Simulation summary

## uranium monoxide (Fm-3m)
rev-vdW-DF2 results
computed band gap: 0.0 eV

## CoSn-type RhPb
DFT (PBE) results
energy of formation: -0.1 eV/atom
experimental value: formation enthalpy -33 kJ/mol (high-temperature direct synthesis calorimetry)

## hexagonal manganese arsenide
HSEsol results
net moment: 2.0 μB/atom
experimental value: saturation moment per atom 1.7 μB (NiAs type, extrapolated to 0 K, magnetization)

## cobalt(II,III) oxide (Fd-3m)
PBEsol, harmonic, on the crystal relaxed again in that results
remark: without LO-TO splitting
top optical phonon: 643 cm-1
experimental value: highest zone-centre phonon 697 cm⁻¹ (spinel, powder, Raman)

## HgCl (I4/mmm), on the r2SCAN+rVV10 structure
G0W0 from r²SCAN results
computed band gap: 4.0 eV
experimental value: band gap 3.5 eV

## RbAg₂SbS₄ (P3₂21)
BLYP results
remark: it relaxed far from the starting structure
volume: 32 Å³/atom
experimental value: volume 26.49 Å³/atom (diffraction)

## terbium phosphate (I4₁/amd)
r²SCAN+D3 results
volume: 12 Å³/atom
experimental value: volume 12.13 Å³/atom (diffraction)

## tungsten oxytetrachloride (I4)
r²SCAN+rVV10, harmonic results
remark: without LO-TO splitting
top optical phonon: 820 cm-1

## Rb₂AgVS₄ (Fddd)
DFT-LDA results
lattice constant a: 5.616 Å
lattice constant b: 12.959 Å
lattice constant c: 22.298 Å
experimental value: a = 5.82, b = 13.359, c = 23.184 Å (diffraction, on the paper's own axes)

## FeB-type lanthanum monosilicide
PBE0 results
volume: 26 Å³/atom
experimental value: volume 25.16 Å³/atom (diffraction)

## Sr2(VO)3(SeO3)5 (Pnma)
SCAN results
computed least direct gap: 1.97 eV

## silver iodate (Pca2₁)
MS2 results
computed least direct gap: 2.45 eV
experimental value: band gap 3.4 eV (approximate value)

## LiCrGe₂O₆ pyroxene
PBE+U results
bulk modulus: 96 GPa

## antifluorite Mg2Ge (Fm-3m)
r²SCAN+D4 results
lattice constant a: 6.347 Å
experimental value: a = 6.38 Å (antifluorite, 298 K)

## rock-salt nickel oxide
BLYP results
isotropic shear modulus: 73.7 GPa
isotropic Young's modulus: 194 GPa
isotropic Poisson's ratio: 0.315
elastic constant C11: 290 GPa
elastic constant C12: 116 GPa
elastic constant C13: 116 GPa
experimental value: shear modulus 90.77 GPa (single crystal, 298 K), Young's modulus 220 GPa (298 K, fully dense), Poisson's ratio 0.28 (single crystal, 298 K), C11 334 GPa (read from graph), C12 125 GPa (298 K, ultrasonic)

## rock-salt barium oxide
PET-OMAD, harmonic, on a structure that the potential relaxed and DFT didn't results
remark: without LO-TO splitting
top optical phonon: 88 cm-1
experimental value: highest zone-centre phonon 146 cm⁻¹ (infrared TO mode)

## NaB3O5 (P21/c)
HSE06 hybrid DFT results
computed least direct gap: 7.03 eV

## B20 CoSi (P213)
BLYP results
lattice constant a: 4.503 Å
experimental value: a = 4.447 Å (FeSi type (B20), X-ray diffraction)

## bismuth oxyiodate (Pca2₁)
revPBE+D3 results
lattice constant a: 5.656 Å
lattice constant b: 11.079 Å
lattice constant c: 5.731 Å
experimental value: a = 5.658, b = 11.039, c = 5.748 Å (296 K, diffraction, on the paper's own axes)

## Zr₂Ga (I4/mcm)
r2SCAN meta-GGA results
volume: 20 Å³/atom
experimental value: volume 20.39 Å³/atom (diffraction)

## rock-salt gadolinium arsenide, structure relaxed with r2SCAN+rVV10
HISS results
computed band gap: 0.0 eV

## B2 HfRh
DFT (PBE) results
energy of formation: -0.8 eV/atom
experimental value: formation enthalpy -0.9929 eV/atom (experimental value quoted from Topor and Kleppa)

## spinel mercury chromium selenide
BLYP results
energy of formation: -0.4 eV/atom

## CaZn₂P₂ (P-3m1)
r²SCAN0 results
computed least direct gap: 2.78 eV